Q: What does DFT (r2SCAN) give for rhombohedral Au$_6$Ga in R$\bar{3}$, #148?
A: The electronic DOS in a window of about ±0.2 eV centered on the Fermi energy is 0.276 states/eV per atom.

Task: estimate the rev-vdW-DF2 result for monoclinic La$_3$Sc$_3$P$_2$As$_3$Sb in Cm, #8.
Answer: calculated band gap 0.00 eV

Task: estimate the hybrid DFT (HSE06) result for rhombohedral Hg$_4$Zn$_3$Te$_7$ in R3m, #160 (R3m atomic arrangement with 14% mixed pairs).
Answer: calculated band gap 0.42 eV

Q: What does BEEF-vdW give for tetragonal Cu$_7$Fe in I4/mmm, #139?
A: The electronic DOS in a window of about ±0.4 eV centered on the Fermi energy is 0.653 states/eV per atom and the maximum local spin moment is 2.617 μ_B.

Q: What does hybrid DFT (HSE06) give for rhombohedral Sc$_4$Ag$_2$MgAl in R$\bar{3}$m, #166?
A: The electronic DOS in a window of about ±0.2 eV centered on the Fermi energy is 0.467 states/eV per atom.

Task: estimate the DFT (r2SCAN) result for rhombohedral Nb$_2$Os$_3$Sn$_2$ in R3m, #160 (uniaxially strained by -2% along [0001]).
Answer: length of lattice vector a 4.492 Å, cell length c 21.26 Å, density 13.33 g/cm3, mean NN distance 2.658 Å, minimum distance from Sn to its nearest neighbors 2.634 Å and first-shell Sn bond distance (max.) 3.311 Å

Task: estimate the HSE12 result for BaFePtP2 in F222 (-3% uniaxial strain along [110]).
Answer: magnetic moment 0.00 μB/atom

Q: What does DFT (PBEsol) give for hexagonal TlHF$_2$ in P6$_3$/mmc, #194 (remark: doubtful: two programs disagree under PBEsol)?
A: The v$_t$ (polycrystal) is 0.797 km s⁻¹ and the Debye temperature from elastic wave velocities is 100.7 K.

Task: estimate the rVV10 result for monoclinic C$_7$H$_3$F$_2$P in P2$_1$/m, #11 (remark: without LO-TO splitting).
Answer: ω$_{max}$(Γ) 3151 1/cm

Task: estimate the HSE06+BSE result for monoclinic N in C2/c, #15 (pressure: 6 GPa).
Answer: binding energy of the lowest zero-momentum exciton 4.476 eV, energy of the first bright exciton 7.376 eV and index of refraction n at a wavelength of 589 nm accounting for electron-hole attraction 1.559
Experimentally, N2 (solid) at ambient pressure has a refractive index of 1.22 (4 K).

Task: estimate the HISS+SOC result for tetragonal Hf$_2$Ge in I4/mcm, #140 (-0.8% biaxial strain parallel to (110)).
Answer: calculated band gap 0.00 eV
Measurements on unstrained Hf2Ge (I4/mcm) find a band gap of 0 eV (metallic, no gap).

Q: What does DFT (r2SCAN) give for tetragonal AgCu$_2$GaTe$_4$ in I$\bar{4}$2m, #121 (+1% biaxial strain parallel to (001))?
A: The ε$_⊥$ (normal to the (001) plane) is -1.401 %.

Task: estimate the PET-OMat-S (machine-learned potential) result for D022 NbAl$_3$.
Answer: cell volume per atom 16.0 Å³/atom

Task: estimate the hybrid DFT (HSE06) result for orthorhombic Ta$_3$ZnN in Cmcm, #63 (pressure: 4 GPa).
Answer: electronic DOS in a window of about ±0.2 eV centered on the Fermi energy 0.273 states/eV per atom

Task: estimate the TASK result for NaInTiF6 in P312.
Answer: calculated direct gap E$_g$,dir 2.874 eV

Q: What does DFT (r2SCAN) give for trigonal SnSiO$_4$ in P312, #149 (ε$_{biax}$ = +3% in the (0001) plane, all other strains zero)?
A: The electron effective mass is 0.67 m0.